First-principles data

InPb₂N (No. 194); r²SCAN; calculated VBM–CBM gap 0.00 eV
SnCdSSe, freestanding sheet, -1.6% in-plane biaxial strain; GGA-PBEsol; electron affinity χ 3.82 eV
ScGa₅N₆ (No. 156); PET-MAD-S 1.6 (machine-learned potential) (remark: without LO-TO splitting); highest-frequency Γ mode without LO–TO splitting 738 cm^-1
MoWFe₂Ga₄Ge₄ (No. 121); GGA-PBEsol; density of states N(E) averaged over approximately E_F ± 0.4 eV 0.616 states/eV per atom; spin polarization P close to the Fermi level -25.17 %; maximum spin magnetic moment on a single atom 1.745 μ_B
Ti₂CuAl (No. 123), -0.5% biaxial strain parallel to (001); GGA-PBEsol; average volume per atom 14.7 Å³/atom
SiC (No. 187), +1% [11̄00] uniaxial strain; r²SCAN+rVV10; lattice constant a 3.100 angstrom; c-axis length 6.822 angstrom; density ρ 2.361 g/cc; mean distance to the closest neighbouring atom 1.782 angstrom; minimum first-shell distance around C 1.782 angstrom; longest center-to-vertex distance in the C coordination polyhedron 1.788 angstrom; vs measured: unstrained SiC (phase not stated): density 3.21 g/cm³ (300 K)
wurtzite GaP (No. 186), -1.2% [112̄0] uniaxial strain; GGA-PBE; average volume per atom 20.7 Å³/atom; vs measured: unstrained GaP (F-43m): volume 20.24 Å³/atom (diffraction)
Ru (Im-3m); GGA-PBE; density of states N(E) averaged over approximately E_F ± 0.2 eV 2.020 states/eV per atom; mean Fermi velocity ⟨v_F⟩ 3.587 10⁵ m/s
Mo₃NbS₈ (No. 25); PBE+D3(BJ); density ρ 5.040 g/cc; mean distance to the closest neighbouring atom 2.408 angstrom; lattice constant a 3.190 angstrom; b-axis lattice constant 11.91 angstrom; c-axis length 5.527 angstrom; ⟨d_NN⟩ (Nb site, 6-fold coordination) 2.437 angstrom
MgZnO₂ (No. 156), uniaxial strain ∥ [0001]: +2%, transverse dimensions constant; GGA-PBEsol; mean distance to the closest neighbouring atom 1.983 angstrom; minimum first-shell distance around O 1.972 angstrom; longest center-to-vertex distance in the O coordination polyhedron 2.004 angstrom
AlGaB2N4 (Amm2); MS2; average volume per atom 8.3 Å³/atom
WMoSSe₃ (No. 156), +1.5% biaxial strain parallel to (0001); PBE+D3(BJ); ε_zz (z normal to the (0001) plane) -0.566 %
PtCu₂Al (No. 65); r²SCAN; density of states N(E) averaged over approximately E_F ± 0.2 eV 0.350 states/eV per atom; mean Fermi velocity ⟨v_F⟩ 7.156 10⁵ m/s
CoNi₃B₂ (No. 42), +1.5% [001] uniaxial strain; GGA-PBE; density of states N(E) averaged over approximately E_F ± 0.2 eV 0.751 states/eV per atom; spin polarization P close to the Fermi level -16.42 %; maximum spin magnetic moment on a single atom 0.690 μ_B; energy difference ΔE with respect to the unstrained lattice 2.113 meV/atom; uniaxial stress (tension positive) 4.895 GPa
PbSiSe₃ (No. 160); PET-MAD-S 1.6 (machine-learned potential) (remark: doubtful: it includes the strain energy of another functional's geometry); formation enthalpy -0.31 eV/atom
Mg₅Cd₂O₇ (No. 12), -2% biaxial strain parallel to (001); PET-OMat-S (machine-learned potential); average volume per atom 10.7 Å³/atom
MgZnTe₂ (No. 156), -2.4% biaxial strain parallel to (0001); CHGNet 0.3.0 (machine-learned potential); average volume per atom 31.3 Å³/atom
Ga₄Al₄As₇Sb (No. 6); r²SCAN (remark: doubtful: it includes the strain energy of another functional's geometry); formation enthalpy -0.50 eV/atom
perite PbBiO₂Cl, shear strain of +6.75% between the [010] and [001] directions; PET-OMat-S (machine-learned potential); energy difference ΔE with respect to the unstrained lattice 3.222 meV/atom; shear stress τ 0.801 GPa
W₃GeSi₅ (No. 8), -3% biaxial strain parallel to (010); GGA-PBE; calculated VBM–CBM gap 0.00 eV
InGa₂P₃ (No. 119), uniaxial strain ∥ [100]: -3.6%, transverse dimensions constant; rev-vdW-DF2; hole effective mass (harmonic mean over directions) 0.172 m0; energy difference ΔE with respect to the unstrained lattice 12.79 meV/atom; uniaxial stress (tension positive) -5.284 GPa
ZrMoO₄F₂ (No. 47); RPBE; formation enthalpy -2.57 eV/atom
RbW2O6 (Fd-3m); RPBE; calculated VBM–CBM gap 0.00 eV
W₆CdSnSe₆ (No. 174); PET-OMat-S (machine-learned potential); C44 19.56 GPa